GGA-PBEsol predicts that MoAg2Co [Cmcm, no. 63] (in the unit cell of MoIr2Co) has a mean distance to the nearest neighbour of 2.504 Å and a mean distance from the Ag site to its 12 nearest neighbours of 2.670 Å.
LDA predicts that AgSc3As2Te2 [P-4m2, no. 115] (in the unit cell of AgIn3As2Te2) has a theoretical smallest direct gap of 0.944 eV.
GW (G0W0 from HSE06) predicts that Al4PAsSb2 [I-42m, no. 121] has a theoretical smallest direct gap of 1.812 eV.
r2SCAN+rVV10 predicts that BN [Fmm2] (+4.5% shear strain between [100] and [010]) has a theoretical smallest direct gap of 5.121 eV. Experiment gives BN (hexagonal layered, P63/mmc) a smallest direct gap of 6.36 eV (film, 300 K, photocurrent excitation spectroscopy).
GGA-PBEsol gives Hf3TaAl2C2 [P-6m2, no. 187] a formation energy of -0.69 eV/atom.
OFR2 gives CaFePtSi2 [I-4m2, no. 119] a density of states within about 0.2 eV of the Fermi level of 0.404 states/eV per atom.
r²SCAN predicts that L12 ScGa3 [Pm-3m, no. 221] has a formation energy of -0.52 eV/atom.
HSE gives ordered Ge1.5Si0.5C [Imm2, no. 44] (at p = 5 GPa) a density of states within about 0.2 eV of the Fermi level of 0.159 states/eV per atom.